First-principles data

crystal, space group, case, functional, remark, result, observed
fluorite-type lutetium dihydride, "Fm-3m, cubic", +4.5% [001]/[110] shear strain, DFT-PBEsol, -, density of states N(E) averaged over approximately E_F ± 0.2 eV 0.193 states/eV per atom; mean Fermi velocity ⟨v_F⟩ 7.173 10⁵ m/s; directionally averaged bare plasma frequency 5.125 eV; orientation-averaged ρλ product 13.73 10⁻¹⁶ Ω m²; E_strained − E_unstrained 5.060 meV/atom; shear stress τ 3.566 GPa, -
Ga3BP4, R3m, -, AM05, doubtful: it includes the strain energy of another functional's geometry, enthalpy of formation -0.23 eV per atom, -
Sn2Cd2ZnTe5, R3m, -, hybrid DFT (HSE06), -, "computed direct gap E_g,dir 1.491 eV", -
intermetallic ScLaPt2Al2, "P-3m1, trigonal", at p = 8 GPa, HISS, -, computed energy gap 0.00 eV, -
TiSnO4, I-4m2, -, hybrid DFT (HSE06), -, "computed direct gap E_g,dir 4.362 eV", -
Bi3S3O2, "I4/mmm, tetragonal", "biaxial ε_∥ = +2.4%, (001) plane", DFT (LDA), -, computed energy gap 0.25 eV, -
aluminum antimonide (AlSb), "F-43m, cubic", "biaxial ε_∥ = -1.2%, (001) plane", PET-MAD-S 1.6 (machine-learned potential), -, mean atomic volume 29.2 Å³/atom, unstrained AlSb (F-43m): volume 28.86 Å³/atom (diffraction)
BGaAlP3, "P3m1, trigonal", -, vdW-DF-cx, -, mean atomic volume 17.5 Å³/atom, -
NaBaAgHfSe4, "I-4, tetragonal", -, TM, -, hole effective mass (harmonic mean over directions) 0.702 mₑ, -
MoGeO2, "R-3m, rhombohedral", -, DFT-PBEsol, -, mean atomic volume 11.7 Å³/atom, -
intermetallic PtAg3, "Pm-3m, cubic", +3% uniaxial deformation along [111], PET-OMAD-S (machine-learned potential), -, E_strained − E_unstrained 7.094 meV/atom; longitudinal stress in uniaxial tension (+) or compression (−) 4.787 GPa, -
intermetallic MgYAuCu, "F-43m, cubic", -, DFT (LDA), -, density of states N(E) averaged over approximately E_F ± 0.2 eV 0.645 states/eV per atom; mean Fermi velocity ⟨v_F⟩ 5.596 10⁵ m/s, -
intermetallic ZrTiAu8, "P4/m, tetragonal", -, DFT (LDA), doubtful: it includes the strain energy of another functional's geometry, mixing energy relative to TiAu4 and ZrAu4 in the I4/m structure 1.051 meV/atom, -
Ca2Cd3Se4Te, "Cm, monoclinic", +1.5% uniaxial deformation along [100], DFT (r2SCAN), -, lowest optical-branch frequency at the BZ center (negative for an imaginary mode) 32.24 1/cm, -
AgZnAsO4, I-4, +0.75% biaxial strain in the (001) plane, MACE-MPA-0 (machine-learned potential), -, mean atomic volume 15.8 Å³/atom, -
Cu3Au-type Pt3Sn, -, "biaxial ε_∥ = +2%, (001) plane", hybrid DFT (HSE06), -, mean atomic volume 16.4 Å³/atom, unstrained Pt3Sn (Pm-3m): volume 16.00 Å³/atom (diffraction)
intermetallic Ir4Cu5Pd, "P2/m, monoclinic", -, AM05, doubtful: it includes the strain energy of another functional's geometry, mixing energy relative to Ir2Pd3 and Ir2Cu3 in the R-3m structure -31.80 meV/atom, -
Pd3In, P63/mmc, -, DFT-PBEsol, -, mean atomic volume 15.7 Å³/atom, -
intermetallic TiNb2, "Cmmm, orthorhombic", -, DFT-PBEsol, -, mean atomic volume 17.1 Å³/atom, -
strontium palladium fluoride SrPdF6, "R-3, rhombohedral", -, DFT (r2SCAN), -, a-axis lattice constant 5.282 angstrom; c lattice constant 15.10 angstrom; crystal density 4.206 g/cm^3; mean distance to the closest neighbouring atom 1.980 angstrom, -
GeAs2, Pa-3, -, hybrid DFT (HSE06), -, lowest optical-branch frequency at the BZ center (negative for an imaginary mode) 59.31 1/cm, -
tungsten(VI) oxide (WO3), "Pbcn, orthorhombic", at p = 9 GPa, M08-SO, -, "computed direct gap E_g,dir 6.033 eV", "WO3 (P21/c) at ambient pressure: smallest direct gap 3.5 eV (direct optical gap, photoelectrochemical)"
CsTaO3, Cmmm, -, DFT-PBEsol, -, lowest optical-branch frequency at the BZ center (negative for an imaginary mode) -130.0 1/cm, -
InAl2BN4, "P-42m, tetragonal", "biaxial ε_∥ = +2%, (001) plane", DFT-PBEsol, -, mean atomic volume 10.4 Å³/atom, -
CaB2S4, "Cccm, orthorhombic", -, PET-OMat-S (machine-learned potential), without LO-TO splitting, highest phonon wavenumber at q = 0 (without LO–TO splitting) 784 1/cm, -
lithium magnesium borate (LiMgBO3), "P-1, triclinic", -, DFT-PBEsol, -, electron effective mass 0.52 mₑ, -
CoNi2Ga3, P4/mmm, -, r2SCAN+rVV10, -, mean atomic volume 11.7 Å³/atom, -
intermetallic Fe4Pd6ZnAg, "I4/mmm, tetragonal", -, DFT (r2SCAN), -, crystal density 10.11 g/cm^3; mean distance to the closest neighbouring atom 2.664 angstrom; a-axis lattice constant 3.905 angstrom; c lattice constant 22.29 angstrom; mean nearest-neighbour (NN) distance of zinc for a coordination number of 12 2.769 angstrom; mean nearest-neighbour (NN) distance of silver for a coordination number of 12 2.769 angstrom, -
intermetallic FeCoAl2, "Fm-3m, cubic", at p = 15 GPa, MS2, -, density of states N(E) averaged over approximately E_F ± 0.2 eV 0.401 states/eV per atom; mean Fermi velocity ⟨v_F⟩ 5.119 10⁵ m/s, -
stannite-type Cu2HgSnSe4, -, -, PET-OMat-S (machine-learned potential), without LO-TO splitting, highest phonon wavenumber at q = 0 (without LO–TO splitting) 213 1/cm, -
intermetallic TaCu2Al, "Fm-3m, cubic", -, DFT-PBEsol, -, enthalpy of formation -0.02 eV per atom, -
ScAgS2, P-421m, -, PET-MAD-S 1.6 (machine-learned potential), -, elastic stiffness constant C44 37.73 GPa; maximum phonon frequency at Γ (simulation cell) 309.2 1/cm; Poisson's ratio (Voigt–Reuss–Hill average) 0.281; aggregate compressional wave velocity V_P 5.060 km/s; polycrystalline shear wave velocity 2.791 km/s; Debye temperature from elastic constants 344.8 K, -